First-principles data

- CuSbS2 (Pnma): HSE06 ΔHf -0.3 eV/atom; vs measured: formation enthalpy = -126.9 kJ/mol, or -0.3288 eV/atom (powder, 298 K, EMF with a Cu+ solid electrolyte)
- K₂Te₃Zr (#11): r2SCAN ΔHf -1.2 eV/atom